Computed values

When rock salt calcium sulfide (ion: Sb3+) is calculated with r²SCAN with spin-orbit coupling, ΔSCF scaled to measurement, the A-band excitation energy of Sb(III) is 3.22 eV and the Sb³⁺ emission band position is 2.34 eV. When triclinic CrBe8Si7As12P4 in P1 is calculated with r2SCAN meta-GGA, the maximum local magnetic moment is 2.47 μB, the magnetization is 0.00 T and the min(E_non-FM) − EFM is -19 meV per magnetic atom. We ran r²SCAN+rVV10 on rhombohedral Sb8Se3 in R-3m and found that its V/N is 29.2 Å^3/atom. When an orthorhombic Zr2Ni2Si3(0 1 0) slab in Cmcm (NM calculation) is calculated with r2SCAN meta-GGA, the surface energy σ is 1.45 J/m^2. We ran r²SCAN+U on triclinic Li7W5O16 in P-1 and found that its bulk elastic modulus is 81 GPa. We ran r²SCAN+U on Ruddlesden-Popper Sr2MnO4 and found that its bulk elastic modulus is 138 GPa. Measurements on Sr2MnO4 (I4/mmm) find a bulk modulus of 129 GPa (layered perovskite, quoted from earlier high-pressure experiment). When monoclinic Sc6Bi5Te in C2/m is calculated with r²SCAN+rVV10, the V/N is 26.5 Å^3/atom. When rhombohedral Ba4O3 in R-3m is calculated with rev-vdW-DF2, the D_calc is 5.51 g/cm³, the formation energy with respect to competing phases is 46 meV per atom and the total DOS at the Fermi energy is 0.43 per eV per atom.